Q: What does r2SCAN meta-GGA give for Ta substituting for Sn in Cu2ZnSnS4 (space group I-42m) (1 in 4) (remark: doubtful: the moment doesn't fit the electron count, so bands are partly filled on this k-mesh)?
A: The calculated widest gap near the Fermi level is 0.313 eV and the calculated gap between filled and empty levels is 0.000 eV.

When undoped Sc2O3 (Ia-3) is measured, the band gap is 6.0 eV (approximate).
Task: estimate the r²SCAN+rVV10 result for Pb substituting for Sc (site 3 of 3) in B-type Sc2O3 (space group C2/m) (1 in 12).
Answer: calculated widest gap near the Fermi level 1.604 eV and calculated gap between filled and empty levels 0.000 eV

Task: estimate the HSE06 hybrid DFT result for a neutral I vacancy (site 1 of 2) in a sheet of TaOI2 (32-atom cell).
Answer: calculated widest gap near the Fermi level 1.717 eV and calculated gap between filled and empty levels 0.000 eV

Q: What does HISS give for CsK2CdF5 (space group Immm)?
A: The calculated widest gap near the Fermi level is 7.435 eV and the calculated gap between filled and empty levels is 7.435 eV.

Q: What does optPBE-vdW give for the Cl<sub>i</sub><sup>0</sup> defect in Cl<sub>6</sub>KLiMn (space group P312) (27 atoms per supercell)?
A: The calculated widest gap near the Fermi level is 1.070 eV and the calculated gap between filled and empty levels is 0.000 eV.

Task: estimate the DFT (PBEsol) result for GeSe<sub>4</sub>Sn (space group P-42c).
Answer: calculated widest gap near the Fermi level 0.298 eV and calculated gap between filled and empty levels 0.298 eV

Q: What does r2SCAN meta-GGA give for the V<sub>F</sub><sup>0</sup> defect (site 3 of 4) in F<sub>4</sub>HKOTe (space group P2<sub>1</sub>) (32 atoms per supercell)?
A: The calculated widest gap near the Fermi level is 2.923 eV and the calculated gap between filled and empty levels is 1.480 eV.

Experimentally, undoped SrTa2O6 (Pnma) has a band gap of 4.4 eV (powder, diffuse-reflection absorption spectroscopy).
Task: estimate the N12-SX result for K substituting for Sr in SrTa2O6 (space group Pnma) (1 in 4).
Answer: calculated widest gap near the Fermi level 3.493 eV, calculated gap between filled and empty levels 1.270 eV, net spin moment of the cell 1 μB and largest spin moment on one atom 0.610 μB

Experimentally, undoped Zn3P2 (P42/nmc) has a band gap of 1.51 eV (300 K).
Q: What does CAM-B3LYP+SOC give for Cd substituting for Zn (site 2 of 3) in alpha-Zn3P2 (space group P42/nmc) (1 in 24) (remark: doubtful: the cell isn't fully relaxed)?
A: The calculated widest gap near the Fermi level is 3.684 eV and the calculated gap between filled and empty levels is 3.684 eV.

Q: What does evGW@r²SCAN give for AgLaSeTe (space group P2<sub>1</sub>/c)?
A: The calculated widest gap near the Fermi level is 1.485 eV and the calculated gap between filled and empty levels is 1.485 eV.

Task: estimate the HISS result for Cd<sub>3</sub>Hg<sub>5</sub>Te<sub>8</sub> (space group Cm).
Answer: calculated widest gap near the Fermi level 0.745 eV and calculated gap between filled and empty levels 0.745 eV

Task: estimate the HSE06 hybrid DFT result for the B<sub>Ga</sub><sup>0</sup> defect (site 1 of 3) in Al<sub>2</sub>As<sub>6</sub>BGa<sub>3</sub> (space group P3m1) (48 atoms per supercell).
Answer: calculated widest gap near the Fermi level 0.812 eV and calculated gap between filled and empty levels 0.812 eV

Q: What does HISS give for the S<sub>Cl</sub> defect in Cl<sub>6</sub>InTiTl<sub>2</sub> (space group R-3) (1/18 substitution) (remark: doubtful)?
A: The calculated widest gap near the Fermi level is 2.756 eV.

Q: What does r²SCAN+D3(BJ) give for the Cd<sub>Ga</sub> defect (site 2 of 3) in Ga<sub>3</sub>In<sub>5</sub>SSe<sub>7</sub> (space group P1) (1/6 substitution) (remark: doubtful: the moment doesn't fit the electron count, so bands are partly filled on this k-mesh)?
A: The calculated widest gap near the Fermi level is 0.581 eV and the calculated gap between filled and empty levels is 0.000 eV.

Task: estimate the DD-RSH-CAM result for K2MoO2S2 (space group C2/c).
Answer: calculated widest gap near the Fermi level 4.452 eV and calculated gap between filled and empty levels 4.452 eV

Task: estimate the HISS result for the Pb<sub>In</sub> defect (site 2 of 2) in Cl<sub>6</sub>In<sub>2</sub>RbSc (space group R3) (1/6 substitution).
Answer: calculated widest gap near the Fermi level 2.246 eV, calculated gap between filled and empty levels 1.925 eV, net spin moment of the cell 1 μB and largest spin moment on one atom 0.394 μB

Measurements on undoped Fe2O5Ti (alloy, Cmcm) find a band gap of 1.81 eV (diffuse reflectance).
Task: estimate the DD-r²SCANH result for the Co<sub>Fe</sub> defect in Fe<sub>2</sub>O<sub>5</sub>Ti (space group C2/c) (1/8 substitution).
Answer: calculated widest gap near the Fermi level 1.671 eV, calculated gap between filled and empty levels 1.671 eV, net spin moment of the cell 1 μB and largest spin moment on one atom 3.946 μB

Q: What does HSE06 hybrid DFT give for the Cu<sub>Zn</sub> defect (site 5 of 5) in MgSSe<sub>7</sub>Zn<sub>7</sub> (space group Cm) (doped with 7.14% copper)?
A: The calculated widest gap near the Fermi level is 1.571 eV, the calculated gap between filled and empty levels is 0.766 eV, the net spin moment of the cell is 1 μB and the largest spin moment on one atom is 0.448 μB.

Task: estimate the M05-2X result for the Zr<sub>Ti</sub> defect in GeSe<sub>6</sub>Ti (space group P-1) (1/4 substitution).
Answer: calculated widest gap near the Fermi level 2.874 eV and calculated gap between filled and empty levels 2.874 eV

Task: estimate the HSE06 hybrid DFT result for AgIn<sub>3</sub>Sb<sub>2</sub>Te<sub>2</sub> (space group P-4m2).
Answer: calculated widest gap near the Fermi level 0.459 eV and calculated gap between filled and empty levels 0.459 eV

When undoped BaTiO3 (P4mm) is measured, the band gap is 3.15 eV.
Task: estimate the HSE06 hybrid DFT result for H substituting for O (site 5 of 5) in BaTiO3 (space group C2221) (1 in 18).
Answer: calculated widest gap near the Fermi level 3.409 eV and calculated gap between filled and empty levels 0.000 eV

Task: estimate the PBE0 result for the Ge<sub>P</sub> defect in F<sub>2</sub>KO<sub>2</sub>P (space group Pnma) (1/4 substitution).
Answer: calculated widest gap near the Fermi level 3.725 eV, calculated gap between filled and empty levels 2.842 eV, net spin moment of the cell 1 μB and largest spin moment on one atom 0.453 μB

Q: What does r²SCANh+SOC give for Mo<sub>4</sub>SSe<sub>2</sub>Te<sub>5</sub> (space group Cm)?
A: The calculated widest gap near the Fermi level is 1.152 eV and the calculated gap between filled and empty levels is 1.152 eV.

Task: estimate the r2SCAN meta-GGA result for a neutral Ge vacancy in CsGeBrI2 (space group P1) (30-atom cell).
Answer: calculated widest gap near the Fermi level 1.048 eV and calculated gap between filled and empty levels 0.000 eV

Experimentally, undoped BiO4Ta (P-1) has a band gap of 2.77 eV (powder, UV-visible diffuse reflectance).
Q: What does HSE06 hybrid DFT give for the Na<sub>Ta</sub> defect (site 1 of 2) in β-BiO<sub>4</sub>Ta (1/4 substitution)?
A: The calculated widest gap near the Fermi level is 2.720 eV and the calculated gap between filled and empty levels is 2.720 eV.

Task: estimate the HISS result for the V<sub>O</sub><sup>0</sup> defect (next to 2 Fe and 1 Hf) in Fe<sub>2</sub>HfO<sub>6</sub>Pb (space group Amm2) (30 atoms per supercell) (remark: not the ground state).
Answer: calculated widest gap near the Fermi level 2.885 eV, calculated gap between filled and empty levels 2.885 eV, net spin moment of the cell 28 μB and largest spin moment on one atom 4.034 μB

Task: estimate the HSE06 hybrid DFT result for the Sb<sub>Te</sub> defect (site 2 of 4) in Cd<sub>5</sub>Se<sub>2</sub>Te<sub>4</sub>Zn (space group P3m1) (1/16 substitution) (remark: doubtful: a missing or small moment may come from starting with too little spin, or none).
Answer: calculated widest gap near the Fermi level 0.719 eV, net spin moment of the cell 0.000 μB and largest spin moment on one atom 0.000 μB

Measurements on undoped O4TiZn2 (cubic inverse spinel, Fd-3m) find an optical gap of 3.44 eV (direct Tauc plot, phase assigned within multiphase powder, diffuse reflectance Tauc plot).
Task: estimate the HSE06 hybrid DFT result for the S<sub>O</sub> defect (next to 1 Ti and 3 Zn) in tetragonal O<sub>4</sub>TiZn<sub>2</sub> (1/16 substitution).
Answer: calculated widest gap near the Fermi level 3.200 eV and calculated gap between filled and empty levels 3.200 eV

When La2MoO6 (I41/acd) is measured, the optical gap is 3.65 eV (at an unstated temperature, by reflection spectroscopy, on a powder).
Q: What does GW (G0W0 from PBEsol) give for La<sub>2</sub>MoO<sub>6</sub> (space group I4<sub>1</sub>/acd)?
A: The calculated widest gap near the Fermi level is 4.624 eV and the calculated gap between filled and empty levels is 4.624 eV.

Task: estimate the TASK result for the Al<sub>In</sub><sup>0</sup> defect (site 1 of 2) in Al<sub>2</sub>In<sub>3</sub>Sb<sub>5</sub> (space group Cm) (30 atoms per supercell).
Answer: calculated widest gap near the Fermi level 1.331 eV and calculated gap between filled and empty levels 1.331 eV

Task: estimate the HISS result for a sheet of Ga6Te4SeS.
Answer: calculated widest gap near the Fermi level 2.629 eV and calculated gap between filled and empty levels 2.629 eV

Task: estimate the HISS result for a neutral V vacancy in SrNi2V2O8 (space group R-3) (52-atom cell).
Answer: calculated widest gap near the Fermi level 3.139 eV, calculated gap between filled and empty levels 3.139 eV, net spin moment of the cell 3 μB and largest spin moment on one atom 1.752 μB